First-principles data

At the PET-OMAD-S (machine-learned potential) level, AuAgBi4 [P4/mmm] shows a cell volume per atom of 28.2 Å3/atom.
According to r2SCAN, KRb2Cu3P2 [R-3m] has a cell volume per atom of 25.2 Å3/atom.
According to mBEEF, titanium palladium phosphide (TiPd<sub>5</sub>P) [P4/mmm] has a cell volume per atom of 14.7 Å3/atom.
According to mBEEF, K2AgCuTe2 [P-6m2] has a cell volume per atom of 30.9 Å3/atom.
At the PET-MAD-S 1.6 (machine-learned potential) level, yttrium rhodium nickel boride (YRh<sub>2</sub>NiB) [P4/mmm] (uniaxial strain ε = -2% along [100]) shows a cell volume per atom of 13.9 Å3/atom.
At the TM level, indium monotelluride-II ((111) plane strained biaxially by -1.2%) shows a cell volume per atom of 28.8 Å3/atom. Experimentally, unstrained InTe (Fm-3m) has a volume of 29.22 Å³/atom (diffraction).
At the PET-OMat-S (machine-learned potential) level, sodium iridium telluride (NaIrTe<sub>2</sub>) [P6<sub>3</sub>/mmc] ((0001) plane strained biaxially by -1.5%) shows a cell volume per atom of 26.2 Å3/atom.
At the HSE06 level, strontium silver selenide (SrAg<sub>2</sub>Se<sub>2</sub>) [P-3m1] shows a cell volume per atom of 25.0 Å3/atom.
At the r2SCAN level, Rh<sub>2</sub>TiHfBa<sub>2</sub>P<sub>4</sub> [C222] shows a cell volume per atom of 21.5 Å3/atom.
At the PBEsol level, BaSr<sub>3</sub>Zn<sub>2</sub> intermetallic [P4mm] (uniaxial strain ε = +2% along [001]) shows a cell volume per atom of 37.0 Å3/atom.
According to SG4, scandium magnesium silicide (Sc<sub>2</sub>MgSi<sub>2</sub>) [P4/mbm] has a cell volume per atom of 18.2 Å3/atom.
At the LDA level, ruthenium iridium nickel silicide (RuIrNi<sub>2</sub>Si<sub>8</sub>) [P4/mmm] shows a cell volume per atom of 13.8 Å3/atom.
According to r2SCAN+D3(BJ)-ATM+SOC, ZrIrCu intermetallic [Cmcm] (at a pressure of 5 GPa) has a cell volume per atom of 15.8 Å3/atom.
At the r2SCAN+SOC level, PtCu2In [I-4m2] shows a cell volume per atom of 14.6 Å3/atom.
At the N12 level, scandium bismuth selenide (ScBiSe) [P4/nmm] shows a cell volume per atom of 24.2 Å3/atom.
According to PBEsol, Zr<sub>5</sub>Co<sub>4</sub>Cu intermetallic [P4/mmm] has a cell volume per atom of 15.7 Å3/atom.
According to MACE-MPA-0 (machine-learned potential), strontium magnesium oxide (SrMgO<sub>2</sub>) [P3<sub>1</sub>21] has a cell volume per atom of 15.7 Å3/atom.
At the r2SCAN+D3(BJ) level, Al<sub>2</sub>Au<sub>2</sub>SeS<sub>3</sub> [Pm] shows a cell volume per atom of 22.9 Å3/atom.
According to SCAN+rVV10, Zr<sub>3</sub>STe<sub>5</sub> [P3m1] has a cell volume per atom of 29.6 Å3/atom.
According to rVV10, Sn<sub>2</sub>ZrS<sub>5</sub>Se [P3m1] ((0001) plane strained biaxially by +1.6%) has a cell volume per atom of 24.4 Å3/atom.
According to GFN1-xTB (tight binding), Al<sub>3</sub>GaP<sub>3</sub>Sb [Cm] has a cell volume per atom of 22.4 Å3/atom.
According to B3PW91, GaBPSb [I2<sub>1</sub>2<sub>1</sub>2<sub>1</sub>] has a cell volume per atom of 19.0 Å3/atom.
At the r2SCAN level, MgCu2HfTe4 [I-42m] (-2% biaxial strain in the (001) plane) shows a cell volume per atom of 29.4 Å3/atom.
According to HSE06, Sr3CuAg2As3 [R32] (at 2 GPa) has a cell volume per atom of 23.8 Å3/atom.